formula, space group, system, functional, remark, result, experiment
Ba2YNbO6, Fm-3m, -, r2SCAN0, -, calculated band gap 5.5 eV, "band gap = 3.8 eV (powder, diffuse reflectance)"
TaTi₂SnSe₈, P2/m, -, PBE+D3(BJ), -, volume 22 Å³ per atom, -
Hf2ZrTiO8, P-42m, -, MACE-MPA-0 (machine-learned potential), -, volume 11 Å³ per atom, -
beta-Cr₂N, P-31m, -, PBEsol, -, density of states within about 0.2 eV of the Fermi level 1.005 states/eV per atom, -
cubic LaAlO3, Pm-3m, "+4.5% biaxial strain in the (111) plane, other dimensions held", PET-MAD-S 1.6 (machine-learned potential), -, lowest optical phonon at the zone centre (negative if imaginary) 47.09 cm⁻¹, -
TaVO5, Pm, -, GW (G0W0 from PBE), -, calculated band gap 2.0 eV, -
Cu₂MnSn, Ama2, -, PET-OMat-S (machine-learned potential), not the ground state, bulk modulus 83 GPa, -
YLuCl6, C2, -0.5% uniaxial strain along [100], PBE0, -, calculated band gap 6.8 eV, -
ordered Hf₀.₅Ti₀.₅C, P4/mmm, -, PW91, -, volume 12 Å³ per atom, -
NiPdGe₂, Pmn2₁, -, SevenNet-l3i5 (machine-learned potential), -, volume 15 Å³ per atom, -
WAs₂, C2/m, -, r2SCAN, -, formation energy -0.1 eV per atom, -
L10 NiFe, P4/mmm, +2% biaxial strain in the (110) plane, PBEsol, -, "density of states within about 0.2 eV of the Fermi level 0.642 states/eV per atom; mean Fermi velocity 4.497 10⁵ m/s; spin polarisation near the Fermi level -28.48 %; largest spin moment on one atom 2.537 μB; energy relative to the unstrained cell 5.748 meV/atom; mean in-plane stress, positive in tension 4.047 GPa", "unstrained NiFe (alloy, Fm-3m): ordered moment = 2.6 μB (for Fe, neutron diffuse scattering)"